Computed values

When cubic WRuSi (F-43m, #216) is calculated with MACE-MPA-0 (machine-learned potential), the lowest zone-center optical phonon frequency (negative if imaginary) is 204.7 cm^-1.
We ran revPBE on antifluorite Rb<sub>2</sub>Te and found that its computed bandgap is 2.1 eV. In experiments on Rb2Te (phase not stated), the band gap is 3.3 eV.
We ran GGA-PBEsol on Si3NbN4 (Pm-3m) and found that its average DOS within approximately ±0.2 eV of the Fermi level is 0.424 states/eV per atom, its polycrystalline shear modulus in the Voigt-Reuss-Hill approximation is 75.12 GPa, its VRH Young's modulus is 200.9 GPa, its single-crystal elastic constant C11 is 364.9 GPa, its single-crystal elastic constant C12 is 126.7 GPa and its single-crystal elastic constant C44 is 54.69 GPa.
When hexagonal TaVN<sub>2</sub> (P-6m2, #187) is calculated with GGA-PBEsol (remark: without LO-TO splitting), the highest-frequency Γ mode without LO–TO splitting is 684 cm^-1.
When trigonal Zr<sub>2</sub>N<sub>2</sub>S (P-3m1, #164) ((0001) in-plane biaxial strain of +1%) is calculated with GGA-PBEsol, the incompressibility is 160 GPa.
When B1 BaS ((111) in-plane biaxial strain of -0.75%) is calculated with PET-OMat-S (machine-learned potential), the average volume per atom is 33 Å³ per atom. Measurements on unstrained BaS (Fm-3m) find a volume of 32.58 Å³/atom (diffraction).
We ran GGA-PBEsol on sphalerite (ZnS) (10 GPa) (remark: doubtful) and found that its direction-averaged CLTE at 300 K is 1.642 10⁻⁶/K. In the lab, ZnS (F-43m) at ambient pressure shows a linear thermal expansion coefficient of 6.71 10⁻⁶/K (300 K, handbook value).
When chalcopyrite LiGaTe<sub>2</sub> is calculated with PET-OMAD-S (machine-learned potential), the single-crystal elastic constant C44 is 16.68 GPa, the Poisson's ratio (Voigt–Reuss–Hill average) is 0.318, the polycrystalline longitudinal elastic wave velocity v<sub>l</sub> is 3.031 km/s, the polycrystalline transverse sound velocity is 1.565 km/s and the Debye temperature from elastic constants is 169.2 K.
When B11 TiAg is calculated with GGA-PBEsol, the room-temperature resistivity is 11 μΩ-cm.
When cubic TiWTaAl (F-43m, #216) is calculated with EAM (force field) (remark: without LO-TO splitting), the highest-frequency Γ mode without LO–TO splitting is 262 cm^-1.
When beta-PdCu ((110) in-plane biaxial strain of +1.5%) is calculated with PET-OMAD-S (machine-learned potential), the elastic strain energy is 5.082 meV/atom and the ⟨σ<sub>∥</sub>⟩ (tension positive) is 4.022 GPa.
We ran GGA-PBEsol on trigonal GeSi<sub>3</sub> (P3m1, #156) and found that its computed bandgap is 0.3 eV.
When monoclinic B<sub>2</sub>PN (Cm, #8) is calculated with AM05 (remark: doubtful: it includes the strain energy of another functional's geometry), the formation enthalpy is -0.5 eV/atom.
We ran GLLB-SC on diamond (C) ((001) in-plane biaxial strain of -1%) and found that its CBM effective mass is 0.39 m_0. Measurements on unstrained C (diamond, Fd-3m) find an electron mass of 0.386 m_e (single crystal, conductivity, time-resolved cyclotron resonance).
When rock-salt NaF (+2% axial strain in the [111] direction) is calculated with HSE06@PBE, the computed bandgap is 8.4 eV. In experiments on unstrained NaF (Fm-3m), the band gap is 11.5 eV.
We ran r²SCAN on inverse perovskite Ti<sub>3</sub>InC and found that its average volume per atom is 15 Å³ per atom.
When AlN is calculated with PBEsol on HSE06 bands + SOC, the mobility of holes parallel to the basal plane at T = 300 K is 26.55 cm2/V·s, the out-of-plane (c-axis) hole mobility at 300 K is 154.3 cm2/V·s, the hole mobility at 300 K averaged over directions in the strained plane is 26.55 cm2/V·s and the hole mobility μ<sub>h</sub> normal to the plane of strain at 300 K is 154.3 cm2/V·s. When AlN (P63mc) is measured, the hole mobility is 14 cm²/(V s) (wurtzite, highest value) and the hole mobility is 14 cm²/(V s) (298 K).
When B2 IrAl (Pm-3m, #221) is calculated with GGA-PBEsol (remark: doubtful), the average DOS within approximately ±0.2 eV of the Fermi level is 0.233 states/eV per atom and the mean Fermi velocity ⟨v<sub>F</sub>⟩ is 3.947 10⁵ m/s.
We ran HSE06@PBE on Ga2AlN3 (P3m1) and found that its computed bandgap is 3.6 eV. When Ga2AlN3 (alloy, P63mc) is measured, the band gap is 4.09 eV (film, photoluminescence peak).
When AlB2-type ScB2 (P6/mmm) is calculated with SevenNet-0 (machine-learned potential), the average volume per atom is 10 Å³ per atom. In experiments on it, the volume is 10.08 Å³/atom (diffraction).
We ran PET-OMAD-S (machine-learned potential) on TaAl5 (P6322) and found that its formation enthalpy is -0.2 eV/atom.
When β-CoAl (10 GPa) is calculated with GGA-PBEsol, the room-temperature resistivity is 3 μΩ-cm. Experimentally, CoAl (Pm-3m) at ambient pressure has a resistivity of 16.6 μΩ cm.
When Pd (Fm-3m) (+1.2% uniaxial strain along [001]) is calculated with MEAM (force field), the elastic strain energy is 0.556 meV/atom and the tension-positive uniaxial stress is 1.030 GPa.
When cubic YPt<sub>2</sub>Sn (Fm-3m, #225) is calculated with GGA-PBEsol, the average DOS within approximately ±0.2 eV of the Fermi level is 0.499 states/eV per atom and the mean Fermi velocity ⟨v<sub>F</sub>⟩ is 7.401 10⁵ m/s.